DFT results

tetragonal MnFe in P4/mmm, no. 123, at the lattice parameters of MnGa by GGA-PBE (remark: doubtful) → ρ_0 × λ (∥ c) 8.560 10⁻¹⁶ Ω m²
rhombohedral Cd2SSe in R-3m, no. 166, (0001) biaxial strain, ε = +1.6% by PET-OMat-S (machine-learned potential) → ΔE vs. the undeformed cell 3.784 meV per atom, direction-averaged in-plane stress σ_ip (positive for tension) 1.672 GPa
α-Si3N4 in P31c, -1.5% biaxial strain in the (0001) plane by GGA-PBE → electron band mass 0.71 m_0; vs experimental value: Si3N4 (amorphous): electron mass 0.5 m_e (film, approximate value)
Co3NiPt4 in Im-3m by EAM (force field) → bulk modulus B_0 227 GPa
KNbCl6 in F-43m by PBE+D3(BJ) → static relative permittivity 7.1
InS, 2D sheet by GGA-PBEsol (remark: without LO-TO splitting) → highest phonon wavenumber at q = 0 (without LO–TO splitting) 296 cm-1
tetragonal LuYSc2O6 in P4/mmm, no. 123, at the lattice parameters of LuYAl2O6 by r²SCAN → electron band mass 0.45 m_0
beta-Sn3N4 by PET-OMAD-S (machine-learned potential) → elastic stiffness coefficient c11 151.1 GPa, elastic stiffness coefficient c12 108.9 GPa, elastic stiffness coefficient c13 68.72 GPa, elastic stiffness coefficient c33 237.9 GPa, elastic stiffness coefficient c44 -15.63 GPa
Li2InGaO4 in P-6m2 by MACE-MPA-0 (machine-learned potential) → cell volume per atom 12.6 Å^3/atom
rhombohedral MgZnNBr in R3m, no. 160 by r²SCAN → calculated band gap 1.70 eV
rhombohedral Pb3Zn2S3Se2 in R3m, no. 160 by PET-OMat-S (machine-learned potential) (remark: without LO-TO splitting) → highest phonon wavenumber at q = 0 (without LO–TO splitting) 260 cm-1
Sb2AlFeO6 in Pmm2, on the lattice of Sb2RuFeO6 by GGA-PBE → net spin moment 0.50 μB per atom
rhombohedral KSbS2 in R-3m, no. 166, at the lattice parameters of KYS2 by WC → calculated smallest direct gap 1.316 eV; vs experimental value: unstrained KSbS2 (C2/c): band gap 1.67 eV (polycrystal, 300 K, database entry flagged as not calculated)
Al2PAs in P-4m2 by r2SCAN+D3(BJ) (remark: doubtful: it includes the strain energy of another functional's geometry) → formation energy from the elements -0.66 eV atom⁻¹
hcp Ag in P63/mmc, no. 194, under uniaxial strain of +0.5% in the [0001] direction by DFT-LDA → calculated band gap 0.00 eV; vs experimental value: unstrained Ag (Fm-3m): band gap 0 eV (a metal, no gap)
ScSbSe2Te, 2D sheet by HSE (remark: doubtful) → electron affinity 4.61 eV
cubic MgIr2Si in Fm-3m, no. 225 by MS2 (remark: doubtful: the average over energy may be far from the value at the Fermi level itself, and can even change the other way) → near-Fermi-level density of states (DOS, window half-width ≈ 0.2 eV) 0.358 states/eV per atom, average v_F 3.331 10⁵ m/s
rock salt KCl by GGA-PBE → bulk modulus B_0 16 GPa; vs experimental value: bulk modulus 17.4 GPa (ultrasonic)
alpha-Hg3S2Cl2 by PET-OMAD-S (machine-learned potential) → lowest optical phonon frequency at Γ (imaginary shown as negative) 23.70 cm-1
trigonal ZnSiCS in P3m1, no. 156 by HSE06@PBE → calculated band gap 2.41 eV
hexagonal InTe in P-6m2, no. 187, (0001) biaxial strain, ε = +1.5% by PBE+D3(BJ) (remark: without LO-TO splitting) → highest phonon wavenumber at q = 0 (without LO–TO splitting) 199 cm-1
Ga5As4Sb in Imm2, +1.5% biaxial strain in the (010) plane by GGA-PBEsol → cell volume per atom 24.3 Å^3/atom
tetragonal GeSi5N8 in I-4, no. 82, (110) biaxial strain, ε = -1% by r²SCAN → ΔE vs. the undeformed cell 3.811 meV per atom, direction-averaged in-plane stress σ_ip (positive for tension) -5.899 GPa
trigonal NaLi2F3 in P-3m1, no. 164 by HSE06@PBE → calculated band gap 9.67 eV